We ran DFT (PBEsol) on Cs3SF (Pm-3m) (on the lattice of Rb3SF) and found that its absorption edge at α = 10 μm⁻¹ is 2.942 eV, its reflectivity R(λ = 589 nm) is 15.71 %, its n at 589 nm is 2.313, its imaginary part of the refractive index at 589 nm is 0.000, its n at 193 nm is 1.687 and its imaginary part of the refractive index at 193 nm is 0.504. When Mg2Ti2Ir2InAl (P-4m2) ((001)-plane biaxial strain: +0.5%) is calculated with DFT (PBEsol), the absorption edge at α = 10 μm⁻¹ is 1.365 eV, the reflectivity R(λ = 589 nm) is 61.66 %, the n at 589 nm is 4.729, the imaginary part of the refractive index at 589 nm is 4.064, the n at 193 nm is 1.789 and the imaginary part of the refractive index at 193 nm is 2.432. When CsCl-type SrTe (under an applied pressure of 1 GPa) is calculated with DFT-LDA, the absorption edge at α = 10 μm⁻¹ is 1.552 eV, the reflectivity R(λ = 589 nm) is 30.60 %, the n at 589 nm is 3.262, the imaginary part of the refractive index at 589 nm is 0.799, the n at 193 nm is 1.511 and the imaginary part of the refractive index at 193 nm is 2.342. When SrTe (Fm-3m) at ambient pressure is measured, the refractive index is 2.408 (at 589 nm). When CuHg2AlTe4 (Pmn21) (-3% uniaxial strain along [100]) is calculated with mBJ, the absorption edge at α = 10 μm⁻¹ is 1.898 eV, the reflectivity R(λ = 589 nm) is 36.62 %, the n at 589 nm is 3.774, the imaginary part of the refractive index at 589 nm is 1.013, the n at 193 nm is 1.635 and the imaginary part of the refractive index at 193 nm is 2.107. When InAlCl6 (C2) is calculated with PBEsol+D3(BJ), the absorption edge at α = 10 μm⁻¹ is 4.191 eV, the reflectivity R(λ = 589 nm) is 11.69 %, the n at 589 nm is 2.039, the imaginary part of the refractive index at 589 nm is 0.000, the n at 193 nm is 2.419 and the imaginary part of the refractive index at 193 nm is 0.432. We ran mBJ on ordered Sn0.75Ge0.25Te (P2/c) (+3% [001] uniaxial strain) (remark: doubtful: so small a gap may close between the k-points) and found that its absorption edge at α = 10 μm⁻¹ is 0.904 eV, its reflectivity R(λ = 589 nm) is 69.80 %, its n at 589 nm is 3.618, its imaginary part of the refractive index at 589 nm is 5.156, its n at 193 nm is 1.354 and its imaginary part of the refractive index at 193 nm is 1.711. We ran DFT (PBEsol) on Rb2SnH5F (I4mm) (+2.25% [100] uniaxial strain) and found that its absorption edge at α = 10 μm⁻¹ is 4.375 eV, its reflectivity R(λ = 589 nm) is 9.551 %, its n at 589 nm is 1.895, its imaginary part of the refractive index at 589 nm is 0.000, its n at 193 nm is 1.915 and its imaginary part of the refractive index at 193 nm is 1.310. When BiOF (P3m1) is calculated with r²SCANh, the absorption edge at α = 10 μm⁻¹ is 3.541 eV, the reflectivity R(λ = 589 nm) is 14.70 %, the n at 589 nm is 2.243, the imaginary part of the refractive index at 589 nm is 0.000, the n at 193 nm is 2.853 and the imaginary part of the refractive index at 193 nm is 1.575. In experiments on BiOF (zavaritskite, P4/nmm), the refractive index is 2.213 (at 589 nm). When SrO (strontium oxide) (P6_3/mmc) ((11-20)-plane biaxial strain: +1%) is calculated with SCAN, the absorption edge at α = 10 μm⁻¹ is 4.170 eV, the reflectivity R(λ = 589 nm) is 10.83 %, the n at 589 nm is 1.981, the imaginary part of the refractive index at 589 nm is 0.000, the n at 193 nm is 1.734 and the imaginary part of the refractive index at 193 nm is 0.850. In the lab, unstrained SrO (Fm-3m) shows a refractive index of 1.87 (average index). We ran rev-vdW-DF2 on MoTe2 (molybdenum telluride) (P-6m2) (under an applied pressure of 2 GPa) and found that its absorption edge at α = 10 μm⁻¹ is 1.298 eV, its reflectivity R(λ = 589 nm) is 43.95 %, its imaginary part of the refractive index at 589 nm is 1.638, its n at 193 nm is 1.491 and its imaginary part of the refractive index at 193 nm is 1.942. In experiments on MoTe2 (2H, P63/mmc) at ambient pressure, the refractive index is 3.3 (at 1550 nm, along c, spectroscopic ellipsometry). When SrCaZr2O6 (strontium calcium zirconium oxide) (P4/mmm) is calculated with mTASK, the absorption edge at α = 10 μm⁻¹ is 5.992 eV, the reflectivity R(λ = 589 nm) is 9.350 %, the n at 589 nm is 1.881, the imaginary part of the refractive index at 589 nm is 0.000, the n at 193 nm is 2.451 and the imaginary part of the refractive index at 193 nm is 0.356. We ran HSE06 hybrid DFT on IrSnTe (iridium tin telluride) (P2_1/c) and found that its absorption edge at α = 10 μm⁻¹ is 1.519 eV, its reflectivity R(λ = 589 nm) is 45.84 %, its n at 589 nm is 4.713, its imaginary part of the refractive index at 589 nm is 1.474, its n at 193 nm is 1.553 and its imaginary part of the refractive index at 193 nm is 2.629. When Zr4Au4AlGa3 intermetallic (P-43m) (+3% [001] uniaxial strain) is calculated with DFT (PBEsol), the absorption edge at α = 10 μm⁻¹ is 1.208 eV, the reflectivity R(λ = 589 nm) is 54.42 %, the n at 589 nm is 5.188, the imaginary part of the refractive index at 589 nm is 2.691 and the imaginary part of the refractive index at 193 nm is 2.026. When Ca3MgS4 (calcium magnesium sulfide) (Cmmm) is calculated with PBE0, the absorption edge at α = 10 μm⁻¹ is 5.285 eV, the reflectivity R(λ = 589 nm) is 13.24 %, the n at 589 nm is 2.144, the imaginary part of the refractive index at 589 nm is 0.000, the n at 193 nm is 2.858 and the imaginary part of the refractive index at 193 nm is 1.230. We ran HSE06 hybrid DFT on CsRbSn2O3 (cesium rubidium tin oxide) (R-3m) and found that its absorption edge at α = 10 μm⁻¹ is 3.276 eV, its n at 193 nm is 1.485 and its imaginary part of the refractive index at 193 nm is 0.695. When CaLa2ZrO6 (calcium lanthanum zirconium oxide) (R-3) is calculated with HSE06 hybrid DFT, the absorption edge at α = 10 μm⁻¹ is 6.421 eV, the reflectivity R(λ = 589 nm) is 10.78 %, the n at 589 nm is 1.977, the imaginary part of the refractive index at 589 nm is 0.000, the n at 193 nm is 2.734 and the imaginary part of the refractive index at 193 nm is 0.147. When ZnO (F-43m) (+2.25% shear strain between [110] and [001]) is calculated with DD-RSH-CAM (remark: doubtful: differences from other cells or methods may come from unequal k-meshes, smearings or other settings), the absorption edge at α = 10 μm⁻¹ is 3.301 eV, the reflectivity R(λ = 589 nm) is 11.89 % and the n at 589 nm is 2.053. When unstrained ZnO (hexagonal, P63mc) is measured, the refractive index is 2.02 (anisotropic). When LiAgCrO4 (I-4) (+3.6% uniaxial strain along [001]) is calculated with DFT (PBEsol), the absorption edge at α = 10 μm⁻¹ is 1.870 eV, the reflectivity R(λ = 589 nm) is 31.93 %, the n at 589 nm is 3.188, the imaginary part of the refractive index at 589 nm is 1.093, the n at 193 nm is 1.765 and the imaginary part of the refractive index at 193 nm is 0.983. When high-pressure clinoenstatite (MgSiO3) (C2/c) (+2% biaxial strain in the (100) plane) is calculated with r2SCAN meta-GGA (remark: doubtful), the absorption edge at α = 10 μm⁻¹ is 7.155 eV. We ran mBJ on CsSbN2 (Fd-3m) and found that its absorption edge at α = 10 μm⁻¹ is 2.812 eV, its reflectivity R(λ = 589 nm) is 16.27 %, its n at 589 nm is 2.333, its imaginary part of the refractive index at 589 nm is 0.191, its n at 193 nm is 2.122 and its imaginary part of the refractive index at 193 nm is 0.621. When Y2TaNbO8 (yttrium tantalum niobium oxide) (P2) is calculated with DFT (PBEsol), the absorption edge at α = 10 μm⁻¹ is 4.281 eV, the reflectivity R(λ = 589 nm) is 16.59 %, the n at 589 nm is 2.374, the imaginary part of the refractive index at 589 nm is 0.000 and the n at 193 nm is 2.486. When PbHgSe2 (lead mercury selenide) (Pmc2_1) is calculated with HSE06 hybrid DFT, the absorption edge at α = 10 μm⁻¹ is 2.474 eV, the reflectivity R(λ = 589 nm) is 27.53 %, the n at 589 nm is 3.184, the imaginary part of the refractive index at 589 nm is 0.262, the n at 193 nm is 1.609 and the imaginary part of the refractive index at 193 nm is 1.565. We ran B1WC on Mg2ZnCdO4 (magnesium zinc cadmium oxide) (C2/m) and found that its absorption edge at α = 10 μm⁻¹ is 4.383 eV, its reflectivity R(λ = 589 nm) is 10.02 %, its n at 589 nm is 1.926, its imaginary part of the refractive index at 589 nm is 0.000, its n at 193 nm is 2.116 and its imaginary part of the refractive index at 193 nm is 0.491. We ran DD-r²SCANH on Bi2TeO6 (Cmce) (under an applied pressure of 6 GPa) and found that its absorption edge at α = 10 μm⁻¹ is 4.618 eV, its reflectivity R(λ = 589 nm) is 14.54 %, its n at 589 nm is 2.233, its imaginary part of the refractive index at 589 nm is 0.000, its n at 193 nm is 2.966 and its imaginary part of the refractive index at 193 nm is 0.556.